Simulation summary

| compound | space group | system | functional | remark | result | measured |
|---|---|---|---|---|---|---|
| NaCa2AsO | P4/mmm | - | DFT-HSE06 | - | V/N 19.5 Å^3/atom | - |
| Mo3S3Se2Te | Cm | biaxially strained by +0.75% in the (001) plane | GFN1-xTB (tight binding) | doubtful: it relaxed to a cell whose proportions differ from the given one's by over 8% | energy relative to the unstrained structure 1.016 meV per atom; mean in-plane stress σ_∥ (positive = tensile) 1.130 GPa | - |
| MgHg2Te3 | I-4m2 | - | PET-MAD-S 1.6 (machine-learned potential) | - | V/N 34.9 Å^3/atom | - |
| RbClF | I4/mmm | - | SevenNet-0 (machine-learned potential) | - | bulk modulus B 18 GPa | - |
| Se2Te | C2 | - | optPBE-vdW | doubtful: it relaxed to a cell whose proportions differ from the given one's by over 8% | V/N 30.0 Å^3/atom | - |
| YBr2Cl | P1 | on the lattice of ScBr2Cl | DFT (LDA) | - | calculated E_gap 3.13 eV | - |
| MoP | Cmcm | - | DFT-r2SCAN | without LO-TO splitting | maximum zone-center phonon frequency (no LO-TO splitting) 433 cm⁻¹ | MoP (P-6m2): highest zone-centre phonon 409 cm⁻¹ (single crystal, Raman at room temperature) |
| Ba2Ca4HfO8 | I4/mmm | - | DFT (LDA) | - | V/N 16.3 Å^3/atom | - |
| ZrSnS4 | P-3m1 | superlattice period 2 + 2 | r2SCAN+rVV10 | - | V/N 22.9 Å^3/atom | - |
| NaTlAu2Te2 | P-3m1 | - | DFT-PBEsol | - | second-order elastic constant C44 9.87 GPa; Hill-averaged Poisson ratio 0.343; longitudinal wave velocity of the polycrystalline aggregate 2.491 km s⁻¹; speed of sound (shear waves, polycrystal) 1.217 km s⁻¹; Debye characteristic temperature from elastic data 135.2 K | - |
| CGe3Si | Imm2 | - | PET-OMAD-S (machine-learned potential) | - | polycrystalline shear modulus in the Voigt-Reuss-Hill approximation 56.57 GPa; VRH Young's modulus 142.6 GPa; Hill-averaged Poisson ratio 0.261; Vickers hardness (empirical model) 8.542 GPa; longitudinal wave velocity of the polycrystalline aggregate 5.963 km s⁻¹; speed of sound (shear waves, polycrystal) 3.393 km s⁻¹ | - |
| PtNiCu6 | P4/mmm | - | DFT-PBEsol | - | minimum optical phonon frequency ω_min at the Γ point (imaginary modes negative) 105.6 cm⁻¹; basal-plane ρ_e-ph at 300 K 3.647 μΩ cm; phonon resistivity ρ_ph parallel to c at T = 300 K 3.569 μΩ cm; electron-phonon mass enhancement parameter λ 0.113; electronic mean free path at T = 300 K 25.82 nm | - |
| Li5NbO5 | C2/m | - | DFT-PBEsol | - | heat of formation -2.32 eV per atom | - |
| tetragonal perovskite lead titanate | - | -2% strain applied along the [100] axis | DFT-r2SCAN | doubtful: two programs disagree under PBEsol | lattice parameter c 4.598 Å | unstrained PbTiO3 (tetragonal, P4mm): a = 3.905, c = 4.152 Å (298 K) |
| magnesium telluride | Pmmn | - | PET-OMat-S (machine-learned potential) | - | average lattice thermal conductivity at 300 K 3.014 W/mK; directionally averaged lattice thermal conductivity at 300 K without isotope scattering 3.085 W/mK | - |
| PtNiGe2Si2 | R-3m | +2.4% uniaxial strain along [0001] | DFT-PBEsol | without LO-TO splitting | maximum zone-center phonon frequency (no LO-TO splitting) 289 cm⁻¹ | - |
| Ge2S3Te | Pm | - | r2SCAN+D3(BJ) | - | V/N 22.2 Å^3/atom | - |
| CdHg5S2Se4 | P1 | - | r2SCAN+rVV10 | doubtful: it includes the strain energy of another functional's geometry | mixing energy relative to Cd3SSe2 and Hg3SSe2 in the Cc structure 0.265 meV per atom | - |
| CsRbSn2O3 | R-3m | biaxially strained by -1.6% in the (10-10) plane | HISS | - | calculated min. direct gap 1.906 eV; energy relative to the unstrained structure 2.455 meV per atom; mean in-plane stress σ_∥ (positive = tensile) -1.026 GPa | - |
| L12 titanium trialuminide | Pm-3m | +1% strain applied along the [110] axis | DFT-HSE06 | without LO-TO splitting | maximum zone-center phonon frequency (no LO-TO splitting) 353 cm⁻¹ | - |
| Cs2KCuF6 | Fm-3m | -2.4% biaxial strain in the (111) plane | DFT-HSE06 | - | largest on-site spin moment 1.303 μ_B; energy relative to the unstrained structure 4.037 meV per atom; mean in-plane stress σ_∥ (positive = tensile) -1.501 GPa | - |
| TiNbWAl9 | Fmm2 | - | DFT-HSE06 | - | calculated E_gap 0.00 eV | - |
| Ti3Te | Cmcm | - | DFT-PBEsol | without LO-TO splitting | maximum zone-center phonon frequency (no LO-TO splitting) 285 cm⁻¹ | - |
| Ti3RePd2 | P4/mmm | lattice fixed to that of Ti3ReNi2 | DFT-PBEsol | - | minimum optical phonon frequency ω_min at the Γ point (imaginary modes negative) 109.7 cm⁻¹ | - |